First-principles data

1. PbHg₃S₄ in No. 215: LDA electron effective mass m* 0.45 m_e
2. Al₂MgSe₄ in No. 121: GGA-PBEsol single-crystal elastic constant C33 47.93 GPa, single-crystal elastic constant C44 20.04 GPa, Poisson's ratio from the Hill-averaged bulk and shear moduli 0.299
3. nickel germanide (NiGe) in No. 129, ε_biax = -4.5% in the (110) plane: GGA-PBEsol electronic density of states near the Fermi level (within about 0.2 eV) 0.347 states/eV per atom, Fermi velocity averaged over the Fermi surface 5.411 10⁵ m/s, E(ε) − E(0) 72.47 meV/atom, half-trace of the in-plane stress tensor (compression negative) -22.42 GPa
4. Zn₄Hg₂S₅Se in No. 160, +2% (0001) biaxial strain, out-of-plane dimension fixed: HSE06 (remark: without LO-TO splitting) highest optical phonon frequency at Γ 322 cm⁻¹
5. GaSn3C3N in Pm: LDA average volume per atom 14.3 Å^3/atom
6. Al₉WTi₂ in No. 69: r2SCAN+D3(BJ) heat of formation -0.38 eV atom⁻¹
7. Lu₂N in No. 164: GGA-PBEsol average volume per atom 18.3 Å^3/atom
8. SO3 in P21/c, +3% biaxial strain in the (010) plane, other dimensions held: rVV10 E(ε) − E(0) 2.077 meV/atom, half-trace of the in-plane stress tensor (compression negative) 0.736 GPa
9. RhYC₂ in No. 38, uniaxial [010] strain of -2%: OFR2 (remark: doubtful) Fermi velocity averaged over the Fermi surface 3.396 10⁵ m/s
10. Ga₂ZnAgLa in No. 119: PET-OMat-S (machine-learned potential) single-crystal elastic constant C44 43.86 GPa, Poisson's ratio from the Hill-averaged bulk and shear moduli 0.284, longitudinal sound velocity v_l (polycrystalline) 4.044 km/s, shear sound speed (polycrystalline) 2.220 km/s, Debye temperature derived from elastic moduli 267.9 K
11. CuAuSb₂Se₄ in No. 82: r2SCAN+D3(BJ) electron effective mass m* 0.63 m_e
12. fluorite cerium dioxide, ε_biax = -1% in the (001) plane: GGA-PBEsol lowest Γ-point phonon frequency excluding acoustic modes (imaginary reported as negative) 290.5 cm⁻¹
13. Ga₂InP₂Sb in No. 44, uniaxial [010] strain of -1.5%: MS2 average volume per atom 24.2 Å^3/atom
14. AuGaTe2 in I-42d, on the lattice of AgGaTe2: HISS calculated bandgap 0.52 eV
15. PtBaAs₂O₈ in No. 12: r²SCAN a-axis lattice constant 8.153 angstrom, length of lattice vector b 5.436 angstrom, c-axis length 7.887 angstrom, volumetric mass density 5.822 g cm⁻³, conventional unit-cell parameter β 95.18 deg
16. Al₂TeSe₄ in No. 87: GGA-PBEsol Debye temperature derived from elastic moduli 241.6 K
17. Al₃As₃Si₃SeS₂ in No. 157: SCAN+rVV10 directionally averaged hole effective mass (harmonic mean) 0.437 m_e, alloy formation enthalpy from the P3m1 parent compounds AlAsSiS and AlAsSiSe -1.860 meV/atom
18. C40 tantalum disilicide in No. 181: LDA average volume per atom 14.1 Å^3/atom; vs measured: volume 14.47 Å³/atom (diffraction)
19. PtNi₃As₈ in No. 148: r²SCAN calculated bandgap 0.00 eV
20. B19 AuTi, ε_biax = +1% in the (001) plane: LDA electronic density of states near the Fermi level (within about 0.2 eV) 1.240 states/eV per atom, Fermi velocity averaged over the Fermi surface 2.603 10⁵ m/s, near-E_F spin polarization 4.24 %, maximum site-projected spin moment 0.374 μB; vs measured: unstrained AuTi (orthorhombic Pmma): ordered moment 0.15 μB (for Ti, neutron diffraction)
21. Ti3WPd2 in Cmmm, at 4.5 GPa: r²SCAN electronic density of states near the Fermi level (within about 0.2 eV) 0.887 states/eV per atom
22. Sn₂Cd₃MgO₈ in No. 166: r²SCAN (remark: doubtful) directionally averaged hole effective mass (harmonic mean) 2.281 m_e
23. TlScLi₂S₂Se₂ in No. 1, uniaxial [010] strain of -2.25%: evGW0@r2SCAN calculated E_g (direct) 3.528 eV
24. MgIn3O in Pm-3m, on the lattice of MgY3O: GGA-PBEsol average nearest-neighbor distance ⟨d_NN⟩ 2.587 angstrom, average distance from the In site to its 2 nearest neighbors 2.389 angstrom
25. GaRbH₄ in No. 216, ε_biax = -0.5% in the (111) plane: GGA-PBEsol (remark: without LO-TO splitting) highest optical phonon frequency at Γ 1793 cm⁻¹
26. ScLiK₂Br₆ in No. 87: r²SCAN (remark: doubtful) directionally averaged hole effective mass (harmonic mean) 1.688 m_e
27. ZnCaGe₂ in No. 166: r²SCAN heat of formation -0.21 eV atom⁻¹
28. MgHgZn2Te4 in Cm: GW (G₀W₀@r2SCAN) calculated bandgap 1.62 eV
29. In2Bi in P63/mmc: HISS+SOC (remark: without LO-TO splitting) highest optical phonon frequency at Γ 99 cm⁻¹
30. LiYAuIn in F-43m: GGA-PBEsol lowest Γ-point phonon frequency excluding acoustic modes (imaginary reported as negative) 116.6 cm⁻¹
31. ordered AlSe₀.₅S₀.₅ in No. 8: PBEsol on HSE06 bands with spin–orbit coupling one-third of the trace of the electron mobility tensor at 300 K 77.92 cm² V⁻¹ s⁻¹, p-type carrier mobility at 300 K (orientational average) 70.95 cm² V⁻¹ s⁻¹
32. Zn₂HgCdS₄ in No. 111, +5.4% [110]/[001] shear strain: Hartree-Fock+SOC E(ε) − E(0) 8.270 meV/atom, stress in shear 1.998 GPa